Simulation summary

TiVRhPt (No. 47); DFT (PBEsol); N(E) within ~0.4 eV of EF 1.074 states/eV per atom; highest zone-center phonon frequency of the computed cell 292.8 cm⁻¹; mixing energy relative to V₂RhPt and Ti₂RhPt in the P4/mmm structure 22.69 meV per atom
hcp Au (P63/mmc); r2SCAN meta-GGA; ρ_calc 18.60 g/cm^3; nearest-neighbor distance averaged over all atoms 2.904 Å; lattice parameter a 2.904 Å; c lattice constant 4.817 Å; average distance from the Au site to its 12 nearest neighbors 2.919 Å; vs experiment: a = 2.9, c = 4.88 Å (diffraction); Au (fcc, Fm-3m): density = 19.32 g/cm³ (273 K)
LaYCdZn (No. 99); HSE06 hybrid DFT (remark: without LO-TO splitting); highest phonon wavenumber at q = 0 (without LO–TO splitting) 137 cm⁻¹
Y₄Te₃ (No. 166); PET-OMAD-S (machine-learned potential); K0 59 GPa
HfNb₂MoC₄ (No. 10); r2SCAN meta-GGA; ρ_calc 9.359 g/cm^3; nearest-neighbor distance averaged over all atoms 2.231 Å; lattice parameter a 5.489 Å; unit-cell parameter b 3.175 Å; c lattice constant 5.490 Å; cell angle beta (conventional cell) 109.5 deg
Zr₂CrFe₃ (No. 166); PET-OMat-S (machine-learned potential) (remark: not the ground state); K0 115 GPa
Cu2As (P4/nmm); PET-OMat-S (machine-learned potential); volume 14.3 Å³ per atom; vs experiment: volume = 14.21 Å³/atom (diffraction)
Ti₅Mo₃ (No. 229); HSE06 hybrid DFT (remark: doubtful: it includes the strain energy of another functional's geometry); formation energy per atom 0.06 eV/atom